{"compound": "Pt2S3Se", "space_group": "P2/m", "method": "rVV10", "calculated band gap E_g [eV]": 0.16}
{"compound": "Rh2AgAuP4O16", "space_group": "C2/m", "method": "DFT-HSE06", "calculated band gap E_g [eV]": 0.00}
{"compound": "CaZnIn4", "space_group": "Cmcm", "system": "(110) surface, 4.3 Å film", "method": "DFT (LDA)", "calculated band gap E_g [eV]": 0.00}
{"compound": "monoclinic Ni2WTiSi2(010)", "space_group": "No. 11", "system": "5.4 Å film", "method": "GAM", "calculated band gap E_g [eV]": 0.00}
{"compound": "A15 tantalum", "method": "DFT-PBEsol", "calculated band gap E_g [eV]": 0.00, "experiment": "Ta (Im-3m): band gap = 0 eV (a metal, no gap)"}
{"compound": "rhombohedral Co3Mn(0001)", "space_group": "No. 166", "system": "15.8 Å film", "method": "DFT-HSE06", "calculated band gap E_g [eV]": 0.00}
{"compound": "orthorhombic Al5GaCo6", "space_group": "No. 65", "method": "DFT-r2SCAN", "calculated band gap E_g [eV]": 0.00}
{"compound": "AuBa2P", "system": "(110)-cut slab, about 8 Å thick (on the ordered crystal's own axes), with Sb for the outermost P", "method": "DFT-HSE06", "calculated band gap E_g [eV]": 0.44}
{"compound": "KHg4Bi3", "space_group": "P4/mmm", "method": "optB88-vdW", "calculated band gap E_g [eV]": 0.00}
{"compound": "SrMgZnGe2", "space_group": "I-4m2", "method": "AM05", "calculated band gap E_g [eV]": 0.00}
{"compound": "orthorhombic Bi2CsF7(100)", "space_group": "No. 65", "system": "10.9 Å film", "method": "HISS", "calculated band gap E_g [eV]": 5.39}
{"compound": "orthorhombic lanthanum tantalate(110)", "space_group": "No. 36", "system": "11.4 Å film", "method": "DFT-HSE06", "calculated band gap E_g [eV]": 5.60}
{"compound": "orthorhombic SiSn(100)", "space_group": "No. 53", "system": "6.3 Å film, hydrogen-capped", "method": "HSEsol+SOC", "calculated band gap E_g [eV]": 1.59}
{"compound": "trigonal Zr2HfC3(10-10)", "space_group": "No. 164", "system": "11.4 Å film", "method": "TM", "calculated band gap E_g [eV]": 0.00}
{"compound": "triclinic Ca4GeTe3Se2", "space_group": "No. 1", "method": "vdW-DF3-opt2", "calculated band gap E_g [eV]": 1.75}
{"compound": "hexagonal Ag3Te", "space_group": "No. 194", "method": "DFT-PBEsol", "calculated band gap E_g [eV]": 0.00}
{"compound": "tetragonal Zn2SnSb2(100)", "space_group": "No. 108", "system": "16.6 Å film", "method": "HISS", "calculated band gap E_g [eV]": 0.00}
{"compound": "GaAlAsSb", "space_group": "R3m", "method": "r2SCAN+D4", "remark": "doubtful: the gap is so narrow that the bands may be crossed or inverted", "calculated band gap E_g [eV]": 0.12}
{"compound": "orthorhombic Sr2OTe(110)", "space_group": "No. 63", "system": "16.2 Å film", "method": "DFT-HSE06", "calculated band gap E_g [eV]": 2.42}
{"compound": "Sr4PSbI2", "space_group": "P2/m", "method": "DSH", "calculated band gap E_g [eV]": 2.14}
{"compound": "tetragonal SnAu2Sr3(101)", "space_group": "No. 123", "system": "14.4 Å film", "method": "DFT-HSE06", "calculated band gap E_g [eV]": 0.00}
{"compound": "monoclinic InSbS", "space_group": "No. 12", "system": "2D sheet, 2 layers", "method": "HSEsol", "calculated band gap E_g [eV]": 2.02}
{"compound": "MgIn2Se4", "space_group": "I-42m", "system": "(101) surface, 15.5 Å film", "method": "DFT-HSE06", "calculated band gap E_g [eV]": 1.89}
{"compound": "tetragonal Al4PtIr3", "space_group": "No. 123", "method": "HISS", "calculated band gap E_g [eV]": 0.00}